{"formula": "RbLi2BO3", "sg": "Pnma", "xc": "r2SCAN+rVV10, harmonic", "r2SCAN+vdW lowest vibrational wavenumber among modes doubling the primitive unit cell (negative values denote imaginary modes) [cm-1]": 47.3, "r2SCAN maximum zone-center phonon frequency without the nonanalytic correction [cm-1]": 1321, "lowest zone-center optical phonon frequency from r2SCAN (imaginary modes shown as negative) [cm-1]": 50, "first moment of the normalized r2SCAN phonon density of states [cm-1]": 463, "zero-point energy E_ZP from r2SCAN phonons [meV/atom]": 86.2, "ratio of the upper to the lower edge of the first phononic band gap (r2SCAN with van der Waals correction, 1 if gapless)": 1.07}
{"formula": "ZrSnSe4", "sg": "Imm2", "xc": "AMSET without the carriers' screening of phonons (r2SCAN's bands fitted to HSE06's, with spin-orbit coupling)", "electron mobility at 900 K (AMSET) [cm²/Vs]": 9, "(S²σ)_max (n-type, T = 900 K, AMSET) [μW/(cm K²)]": 27.4, "AMSET-predicted Seebeck coefficient α at 900 K for 10¹⁹ cm⁻³ electron doping [μV/K]": -531, "ZT at optimal n-type doping (T = 900 K, assumed κ_L)": 1.33, "second-best-axis μ_n at 900 K computed with AMSET [cm²/Vs]": 1, "1/τ_POP (electrons, pure crystal, 900 K) [per ps]": 311.2}
{"formula": "Ti₃Mn(310) slab", "sg": "Fm3̄m, No. 225", "xc": "r²SCAN", "work function [eV]": 3.56}
{"formula": "CoAsS", "sg": "P2₁3, No. 198", "xc": "PBEsol, with HSE06's band energies", "momentum relaxation time τ_m for holes [fs]": 82, "μ_p along the axis of maximum hole mobility, from full matrix elements [cm²/Vs]": 360, "thermopower magnitude at a hole density of 10¹⁸ cm⁻³ from the same model [μV/K]": 490, "HSE06 valence-band density-of-states mass [m₀]": 1.55, "weighted electron mobility μ(m*_DOS/m_e)^(3/2) [cm²/Vs]": 250, "p-type weighted mobility μ_p(m_d*/m_0)^(3/2) [cm²/Vs]": 690}
{"formula": "HfNi₁₂Zn₃", "sg": "Im3̄m, No. 229", "xc": "PBEsol", "compression modulus [GPa]": 200}
{"formula": "BiInTe(201) slab", "sg": "Pnma, No. 62", "xc": "r2SCAN+rVV10", "remark": "may be polar", "surface energy σ [J/m²]": 0.50}
{"formula": "MgAlON", "sg": "Pca2₁, No. 29", "xc": "r²SCAN", "compression modulus [GPa]": 161}
{"formula": "ferroelectric NaNO₂", "xc": "r²SCAN", "remark": "without LO-TO splitting", "highest Γ-point phonon frequency [cm-1]": 1367, "expt.": "highest zone-centre phonon = 1320 cm⁻¹ (ferroelectric, 298 K, A1 internal mode nu1, only TO modes listed)"}
{"formula": "PdSO4", "sg": "P42/m", "xc": "HSE06", "computed energy band gap [eV]": 3.59}
{"formula": "Zr₁₀Al₃Sb₃", "sg": "P6̄2m, No. 189", "xc": "r²SCAN", "atomic volume [Å³/atom]": 21.7}
{"formula": "FeAlSi", "sg": "Cmce", "case": "double counting: fixed, bands: r2scan, kelvin: 600", "xc": "r2SCAN+DMFT at 600 K with a fixed double counting, paramagnetic, with an assumed rate for phonons", "electrical resistivity at 600 K from dynamical mean-field theory [μΩ cm]": 190}
{"formula": "KCrO3F", "sg": "P1", "xc": "HSE06 with spin-orbit coupling", "computed energy band gap [eV]": 4.29}
{"formula": "Fe₄RhGe", "sg": "P4/mmm, No. 123", "case": "j: 1.4, double counting: fixed, bands: r2scan, kelvin: 600", "xc": "r2SCAN+DMFT at 600 K with J = 1.4 eV and a fixed double counting", "relative change in resistivity for a tenfold reduction in the assumed scattering rate [%]": 1, "thermoelectric power factor S²σ of the paramagnetic phase at 600 K from DMFT [μW/(cm K²)]": 0.1, "κ_el (DMFT, PM phase, T = 600 K) [W/(m·K)]": 10.2}
{"formula": "GeVO₄", "sg": "Cmmm, No. 65", "xc": "Meep, on r2SCAN+U with the gap of HSE06", "wire-grid polarizer extinction ratio at 248 nm [dB]": 31.9, "248 nm transmittance as a wire-grid polarizer [%]": 45}
{"formula": "TiGeO₃", "sg": "R3̄, No. 148", "xc": "r2SCAN+U+rVV10", "magnetic moment [μB per atom]": 0.00}
{"formula": "CdSbAs", "sg": "R3m, No. 160", "xc": "rev-vdW-DF2", "magnetic moment [μB per atom]": 0.00}
{"formula": "PrCu₄Al", "sg": "Cmmm, No. 65", "xc": "r²SCAN", "remark": "4f levels left out", "computed energy band gap [eV]": 0.00}
{"formula": "Zn₃Ni₄Sb₂O₁₂", "sg": "C2/c, No. 15", "xc": "r2SCAN+U", "E_f [eV atom⁻¹]": -1.55}
{"formula": "antifluorite Ag₂Te", "sg": "Fm3̄m, No. 225", "xc": "r2SCAN+rVV10", "E_f [eV atom⁻¹]": -0.02, "expt.": "Ag2Te (P21/c): formation enthalpy = -36 kJ/mol (298.15 K)"}
{"formula": "Sr3BiN", "sg": "Pm-3m", "xc": "HSE06", "atomic volume [Å³/atom]": 28.4}
{"formula": "BaIn₂O₄", "sg": "Pnma, No. 62", "xc": "r²SCAN", "high-frequency dielectric constant": 4.42}
{"formula": "TlHPO₃", "sg": "P2₁/c, No. 14", "xc": "r2SCAN+rVV10", "volumetric mass density [g/cc]": 5.40, "formation energy ΔE_cp relative to the most competing phases [meV/atom]": 42, "E_coh per atom [eV atom⁻¹]": 4.44}
{"formula": "wurtzite GaN", "sg": "P6₃mc, No. 186", "xc": "the Bethe-Salpeter equation for an X-ray absorption spectrum (on r2SCAN's bands)", "Bethe–Salpeter N 1s photoabsorption cross section at the lowest-energy peak [Mb]": 3.17}
{"formula": "Hf₂ZnN", "sg": "P6₃/mmc, No. 194", "xc": "r²SCAN", "compression modulus [GPa]": 154}
{"formula": "ScRh₃", "sg": "Pm3̄m, No. 221", "xc": "r²SCAN", "magnetic moment [μB per atom]": 0.00}
{"formula": "Li3Al2", "sg": "R-3m", "xc": "r²SCAN", "atomic volume [Å³/atom]": 16.2}
{"formula": "Pd₈GaSn₂(101) slab", "sg": "P4/mmm, No. 123", "xc": "r²SCAN", "surface energy σ [J/m²]": 1.44}
{"formula": "CaCu(SeO3)2", "sg": "C2/c", "xc": "r2SCAN+U", "remark": "without scattering by spins", "κ_ph,a (300 K, r2SCAN+U BTE) [W/(m·K)]": 2.50, "κ_lat,b (300 K, BTE, r²SCAN+U) [W/(m·K)]": 4.66, "κ_L along c at 300 K (r2SCAN+U, phonon BTE) [W/(m·K)]": 3.20, "phonon thermal conductivity κ_ph in the direction where it is highest, from the Boltzmann equation with r2SCAN+U at 300 K [W/(m·K)]": 4.66, "average κ_L at 300 K without isotope scattering (r2SCAN+U, phonon BTE) [W/(m·K)]": 3.48}
{"formula": "rock-salt ZrN", "xc": "PBEsol", "atomic volume [Å³/atom]": 11.8, "expt.": "volume = 11.99 Å³/atom (diffraction)"}
{"formula": "baddeleyite-type LuOF", "xc": "HSE06", "computed energy band gap [eV]": 6.48}
{"formula": "Si2ON2", "sg": "Cmc21", "xc": "r²SCAN", "high-frequency dielectric constant": 3.20}
{"formula": "hexagonal La₂O₂S", "xc": "HSE06", "computed energy band gap [eV]": 4.09}